Computed values

Task: estimate the r2SCAN result for orthorhombic Be2NbN3 (Pbcn).
Answer: formation energy -1.12 eV/atom

Task: estimate the r2SCAN result for La3ScO6 (R-3).
Answer: net magnetic moment 0.00 μB/atom

Q: What does HSEsol give for monoclinic Li4BaCaTe4 (P2/m)?
A: The computed band gap is 2.78 eV.

Q: What does PBE give for Ni4P (Cmcm)?
A: The density is 7.94 g/cm³, the energy above competing phases is 69 meV/atom, the cohesive energy is 4.79 eV/atom and the states at Fermi level is 0.84 per eV per atom.
Experiment gives Ni4P (amorphous) a density of 8.13 g/cm³.

Task: estimate the PBE result for orthorhombic UTa5Si3 (C222).
Answer: largest atomic moment 1.51 μB, magnetisation 0.00 T, size of the spin polarisation at Fermi level 0.0 % and lead of parallel spins over the best other order -1 meV per magnetic atom

Task: estimate the r²SCAN+rVV10 result for cubic RbAuTe (P2_13).
Answer: volume 33.8 Å³/atom
As measured, RbAuTe (P63/mmc) has a volume of 32.81 Å³/atom (diffraction).

Q: What does r2SCAN give for LuCo4B4 (P42/nmc)?
A: The volume is 9.4 Å³/atom.

Task: estimate the r2SCAN result for cubic Cr3AlC (Pm-3m) (non-spin-polarized).
Answer: bulk modulus 242 GPa

Task: estimate the r²SCAN+rVV10 result for Tl2OsBr6 (I4/mmm).
Answer: net magnetic moment 0.00 μB/atom

Q: What does r2SCAN give for monoclinic NaEuPO4 (C2/m)?
A: The volume is 13.2 Å³/atom.

Task: estimate the r2SCAN result for rhombohedral MnAg7O2 (R-3m).
Answer: volume 15.2 Å³/atom

Q: What does diffusion Monte Carlo on cohesion (with LDA's fixed nodes, against r²SCAN) give for PbSb2O6-type CaSb2O6 (P-31m)?
A: The correction by diffusion Monte Carlo to the cohesive energy is 0.10 eV per atom.

Task: estimate the PBEsol result for CsBaAsP6 (P21).
Answer: density 3.24 g/cm³

Task: estimate the r2SCAN result for hP12-WB2 (P6_3/mmc).
Answer: volume 9.1 Å³/atom
Experiment gives WB2 (P63/mmc) a volume of 8.91 Å³/atom (diffraction).

Task: estimate the HSE06 result for CaFe2O4-type SrSm2O4 (remark: 4f levels left out).
Answer: computed least direct gap 5.00 eV

Task: estimate the r2SCAN result for a (001) slab of tetragonal ZrNbC2 (I4_1/amd).
Answer: surface energy 1.57 J/m2